[HSE06@PBE] Li4H3O3Br (P21/m): calculated E_g = 6.14 eV
[PET-OMat-S (machine-learned potential)] manganese(II) titanate-I: average volume per atom = 11.3 Å³/atom; vs expt.: volume = 10.89 Å³/atom (diffraction)
[SevenNet-0+D3(BJ) (machine-learned potential)] Cs2AgScCl6 (P4/mmm), +0.75% biaxial strain in the (001) plane: strain energy per atom = 0.666 meV atom⁻¹, half-trace of the in-plane stress tensor (compression negative) = 0.482 GPa
[PET-OMat-S (machine-learned potential)] CoNiAl2 (Cmmm): shear modulus (VRH average) = 65.85 GPa, E_VRH = 174.1 GPa, VRH Poisson's ratio = 0.322, longitudinal wave speed c_L in a polycrystal = 6.458 km/s, polycrystalline shear wave velocity = 3.309 km/s, Debye temperature from elastic wave velocities = 484.1 K
[r²SCAN] YPd2Si2 (I4/mmm): DOS near E_F (about ±0.2 eV) = 0.448 states/eV per atom
[HSE] ordered Cd0.5Mg0.5S0.5Se0.5 (Pmm2): calculated E_g = 2.71 eV
[GGA-PBE] Si5C3Ge2 (R3m): formation energy per atom = 0.27 eV atom⁻¹
[PET-OMat-S (machine-learned potential)] AlBO3 (aluminum orthoborate) (R-3c), on the lattice of GaBO3: bulk modulus B = 130 GPa; vs expt.: unstrained AlBO3 (R-3c): bulk modulus = 207.2 GPa (synchrotron powder XRD in a diamond anvil cell at room temperature)
[BLYP+D3] CdMgCl4 (C2/m): average electron effective mass = 0.47 m₀
[GGA-PBE] B1 hafnium mononitride (remark: doubtful: it includes the strain energy of another functional's geometry): relative total energy (P63/mmc phase taken as zero) = -22.18 meV atom⁻¹
[PBE+D3(BJ)] SnPt3SSe7 (P3m1), +2.4% biaxial strain in the (0001) plane, other dimensions held: DOS near E_F (about ±0.4 eV) = 0.220 states/eV per atom, strain energy per atom = 15.59 meV atom⁻¹, half-trace of the in-plane stress tensor (compression negative) = 4.745 GPa
[GGA-PBE] L10 AuAg (P4/mmm), -0.5% biaxial strain in the (100) plane: lowest q = 0 optical phonon frequency ν_opt (minus sign if imaginary) = 91.05 1/cm
[r²SCAN] Ge2CO6 (C222) (remark: doubtful): harmonic mean of the directional hole effective masses = 3.367 m₀
[DFT-LDA] Cu2CdO4 (I4_1/a) (remark: doubtful: the gap is so narrow that the bands may be inverted): harmonic mean of the directional hole effective masses = 2.832 m₀
[GGA-PBEsol] TiMoN2 (P63/mmc), at 12 GPa: ΔV/V = -3.333 %
[r²SCAN+rVV10] ordered InTe0.25Se0.5S0.25 (P3m1): calculated E_g = 0.68 eV